Calculations on Ba2Au4ZnGa3 [C222] with DFT-PBEsol yield a DOS within ~0.4 eV of E_F of 0.532 states/eV per atom.
With SG4, we obtain for MgBePbGeP4 [I-4] an atomic volume of 21 Å3/atom.
Calculations on the (101) surface of CuSn4 [P4/nbm] (8.6 Å film) with N12 yield a theoretical energy band gap of 0.0 eV.
With DFT-r2SCAN, we obtain for the MnIrCoAl (110) surface [F-43m] (d_slab = 4.1 Å) (remark: doubtful) a net spin moment of 1.6 μB per atom.
Calculations on N-site B (next to 3 Hf and 3 Nb) in HfNbN2 [P-6m2] (sublattice concentration 1/24) with r²SCAN+SOC yield a DOS within ~0.4 eV of E_F of 0.271 states/eV per atom.
Calculations on Fe3Co2Pt3Ni4 [Pmm2] with DFT-PBEsol yield a DOS within ~0.4 eV of E_F of 0.827 states/eV per atom, a spin polarization P close to the Fermi level of -45.41 % and a highest spin magnetic moment among all atomic sites of 3.009 μ_B.
Calculations on the Ni3AuInBi (11-20) surface [P3m1] (d_slab = 4.4 Å) with DFT-HSE06 yield a work function Φ of 4.4 eV.
With HSE12, we obtain for a neutral Sr-site vacancy in NaSrRu2O6 [Pmc21] (40 atoms per supercell) a highest spin magnetic moment among all atomic sites of 1.654 μ_B.
With MS1, we obtain for TlTaF6 [R-3m] (remark: doubtful: it includes the strain energy of another functional's geometry) a formation enthalpy of -2.9 eV atom⁻¹.
With HSE06+D3(BJ), we obtain for ordered Zr0.5Ti0.5SeTe [Pm] (remark: doubtful: it includes the strain energy of another functional's geometry) a formation enthalpy of -1.1 eV atom⁻¹.
Calculations on Nb6Ag3Hg [Amm2] with optB88-vdW (remark: doubtful: it includes the strain energy of another functional's geometry) yield a ΔH_mix relative to Nb3Ag2 (I4/mmm) and Nb3Hg2 (I4/mmm) of -15.29 meV/atom.
Calculations on CoRhAs2 [P21/m] with DFT-PBEsol yield an atomic volume of 14 Å3/atom.
Calculations on the NbCu2Zn3 (110) surface [P4/mmm] (d_slab = 4.0 Å) with GAM (remark: doubtful: it includes the strain energy of another functional's geometry) yield a γ_surf of 1.6 J/m^2.
With DFT-HSE06, we obtain for the ordered Cd0.8Zn0.2Te (010) surface [Cm] (d_slab = 6.8 Å) a theoretical lowest direct band-gap energy E_dir of 2.308 eV. When bulk Cd0.8Zn0.2Te (alloy, F-43m) is measured, the band gap is 1.57 eV (300 K, optical transmission cut-on).
Calculations on Zr2WMoS8 [Pm] with r²SCAN+D3(BJ) yield a DOS within ~0.4 eV of E_F of 0.517 states/eV per atom.
With r²SCAN+SOC, we obtain for Nb3Ru [Immm] a theoretical energy band gap of 0.0 eV.
Calculations on the V3Ru (001) surface [Cmcm] (d_slab = 10.4 Å) with DFT-HSE06 (remark: doubtful: it includes the strain energy of another functional's geometry) yield a γ_surf of 3.2 J/m^2.
Calculations on a neutral Bi-site vacancy (5-fold site) in Hf2GaBi3 [P-4m2] (24 atoms per supercell) with BLYP yield a DOS within ~0.4 eV of E_F of 0.496 states/eV per atom.
Calculations on Ge-site Sb in Sc3GeTe2 [C2/c] (sublattice concentration 1/6) with DFT (LDA) (remark: doubtful: it includes the strain energy of another functional's geometry) yield an energy of substitution of -0.1 eV.
Calculations on the ordered AlAs0.6Sb0.4 (11-20) surface [R3m] (d_slab = 8.3 Å) with HISS+SOC (remark: doubtful: it includes the strain energy of another functional's geometry) yield a γ_surf of 0.7 J/m^2.
Calculations on Te-site S (site 1 of 4) in Cd6HgSe3Te4 [Imm2] (sublattice concentration 1/8) with DFT-HSE06 yield a theoretical largest energy gap near the Fermi level of 1.006 eV and a theoretical energy gap between occupied and unoccupied states of 1.006 eV.
With DFT-PBEsol, we obtain for the (010) surface of BeCdHgTe3 [Cm] (4.3 Å film) a theoretical lowest direct band-gap energy E_dir of 1.899 eV.
With WC, we obtain for Fe4CoPd2Ni [I4/mmm] a DOS within ~0.4 eV of E_F of 0.917 states/eV per atom, a spin polarization P close to the Fermi level of -42.23 % and a highest spin magnetic moment among all atomic sites of 2.753 μ_B.
Calculations on a neutral Si-site vacancy (next to 3 Ge and 1 Si) in ordered Si0.5Ge0.5 [P-1] (32 atoms per supercell) with optB88-vdW yield a theoretical energy gap between occupied and unoccupied states of 0.000 eV.